{"formula": "Ba3NiO4", "sg": "R-3c", "case": "+2.4% [11-20] uniaxial strain", "xc": "rigid-ion Morse (force field)", "volume per atom [A^3/atom]": 19.1}
{"formula": "TiHfSSe3", "sg": "P3m1", "xc": "rVV10", "calculated band gap [eV]": 0.00}
{"formula": "Ir5RhSi4", "sg": "C2/m", "case": "+1.2% biaxial strain in the (001) plane", "xc": "r2SCAN meta-GGA", "remark": "without LO-TO splitting", "ω_max(Γ) [1/cm]": 458}
{"formula": "IrRuCu2Al4", "sg": "Cmm2", "xc": "HSE06 hybrid DFT", "calculated band gap [eV]": 0.00}
{"formula": "Pb4CdSTe4", "sg": "R3m", "xc": "rev-vdW-DF2", "volume per atom [A^3/atom]": 32.7}
{"formula": "LaCl2I", "sg": "R-3m", "xc": "PET-OMAD-S+D3(BJ) (machine-learned potential)", "remark": "without LO-TO splitting", "ω_max(Γ) [1/cm]": 235}
{"formula": "Y3Hg2Ga", "sg": "P4/mmm", "xc": "GGA-PBEsol", "average DOS within approximately ±0.2 eV of the Fermi level [states/eV per atom]": 0.925, "Voigt–Reuss–Hill shear modulus [GPa]": 30.56, "polycrystalline Young's modulus (Hill) [GPa]": 80.48, "single-crystal elastic constant C11 [GPa]": 96.66, "single-crystal elastic constant C12 [GPa]": 59.04, "single-crystal elastic constant C13 [GPa]": 62.94}
{"formula": "LuAlTa2O8", "sg": "Cmmm", "xc": "PBEsol0", "calculated band gap [eV]": 4.82}
{"formula": "Mg2CdZnTeSe3", "sg": "Pmm2", "xc": "HSE06 hybrid DFT", "ΔE_mix vs. Pmm2 Mg2CdZnTe4 and Pmm2 Mg2CdZnSe4 [meV atom⁻¹]": 7.411}
{"formula": "Ba2HfO4", "sg": "I4/mmm", "xc": "r2SCAN meta-GGA", "remark": "without LO-TO splitting", "ω_max(Γ) [1/cm]": 544}
{"formula": "ZrGa2", "sg": "Cmcm", "xc": "r2SCAN meta-GGA", "lowest Γ-point phonon frequency excluding acoustic modes (imaginary reported as negative) [1/cm]": 71.79}
{"formula": "K3VO4", "sg": "I-42m", "case": "biaxially strained by +1% in the (001) plane", "xc": "DFT-LDA", "volume per atom [A^3/atom]": 18.7, "experiment": "unstrained K3VO4 (I-42m): volume 17.82 Å³/atom (diffraction)"}
{"formula": "Sc2CoIn", "sg": "P4/mmm", "case": "biaxially strained by -0.5% in the (100) plane", "xc": "HSE06 hybrid DFT", "lowest Γ-point phonon frequency excluding acoustic modes (imaginary reported as negative) [1/cm]": 123.3}
{"formula": "HfZrP2S2", "sg": "Imm2", "xc": "v2-sregTM", "average DOS within approximately ±0.2 eV of the Fermi level [states/eV per atom]": 0.172}
{"formula": "MgHg3S2Te2", "sg": "R3m", "case": "biaxially strained by +1% in the (0001) plane", "xc": "PBEsol+D3(BJ)", "volume per atom [A^3/atom]": 28.8}
{"formula": "BaSrAg4Ge2Si2", "sg": "Amm2", "case": "biaxially strained by +4.5% in the (001) plane", "xc": "HSE06 hybrid DFT", "remark": "doubtful", "strain energy per atom [meV atom⁻¹]": 25.99}
{"formula": "Pb4ZnS4Se", "sg": "R3m", "xc": "SevenNet-l3i5 (machine-learned potential)", "volume per atom [A^3/atom]": 26.2}
{"formula": "stannite Cu2CdSiTe4", "sg": "I-42m", "case": "+1.5% biaxial strain in the (001) plane", "xc": "HSE06 hybrid DFT", "calculated band gap [eV]": 1.16}
{"formula": "In3Al2N2As3", "sg": "R3m", "xc": "MACE-MPA-0 (machine-learned potential)", "bulk modulus B [GPa]": 76}
{"formula": "TaVCN", "sg": "P6_3mc", "xc": "MACE-MPA-0 (machine-learned potential)", "single-crystal elastic constant C44 [GPa]": 59.53, "Poisson's ratio from the Hill-averaged bulk and shear moduli": 0.332, "aggregate compressional wave velocity VP [km s⁻¹]": 6.236, "transverse sound velocity vt of the polycrystalline aggregate [km s⁻¹]": 3.126, "θD from elastic constants [K]": 483.3}
{"formula": "Ti6LiZn2Sn3", "sg": "C2/m", "xc": "GGA-PBEsol", "bulk modulus B [GPa]": 110}
{"formula": "Zr6NiInGa", "sg": "P-6", "xc": "PET-OMat-S (machine-learned potential)", "E_form [eV per atom]": -0.35}
{"formula": "Mg2HgZnTe3Se", "sg": "Pm", "xc": "DFT-LDA", "E_form [eV per atom]": -0.60}
{"formula": "ZrSnS3Te", "sg": "P3m1", "xc": "r2SCAN meta-GGA", "remark": "doubtful: it includes the strain energy of another functional's geometry", "E_form [eV per atom]": -0.95}
{"formula": "SbOCl2Br", "sg": "C2/m", "xc": "r2SCAN+D3(BJ)", "CBM effective mass [m_0]": 1.18}
{"formula": "Mg3BeN2O", "sg": "P4/mmm", "xc": "HSE06 hybrid DFT", "remark": "doubtful", "hole effective mass mh* harmonically averaged over directions [m_0]": 1.127}
{"formula": "GeSn9", "sg": "R3m", "case": "(0001) in-plane biaxial strain of +3%, no out-of-plane cell relaxation", "xc": "DFT-LDA", "average DOS within approximately ±0.2 eV of the Fermi level [states/eV per atom]": 0.069, "strain energy per atom [meV atom⁻¹]": 19.47, "average in-plane normal stress (+ tensile, − compressive) [GPa]": 2.976}
{"formula": "AlSe", "sg": "R3m", "xc": "TPSSh", "calculated minimum direct energy gap [eV]": 3.031}
{"formula": "Ta2WMo", "sg": "F-43m", "xc": "PET-OMAD-S (machine-learned potential)", "Voigt–Reuss–Hill shear modulus [GPa]": 66.49, "polycrystalline Young's modulus (Hill) [GPa]": 181.8, "single-crystal elastic constant C11 [GPa]": 326.3, "single-crystal elastic constant C12 [GPa]": 179.0, "single-crystal elastic constant C44 [GPa]": 62.13, "Poisson's ratio from the Hill-averaged bulk and shear moduli": 0.367}
{"formula": "Cu2Al3", "sg": "P-3m1", "case": "+2% [11-20] uniaxial strain", "xc": "vdW-DF-cx", "lowest Γ-point phonon frequency excluding acoustic modes (imaginary reported as negative) [1/cm]": 105.6}
{"formula": "HfZrZnGa", "sg": "F222", "xc": "HSE06 hybrid DFT", "calculated band gap [eV]": 0.00}
{"formula": "GeI2", "sg": "P3m1", "xc": "GW (G0W0@PBEsol)", "calculated band gap [eV]": 2.69, "experiment": "GeI2 (P-3m1): band gap 2.59 eV (optical measurement)"}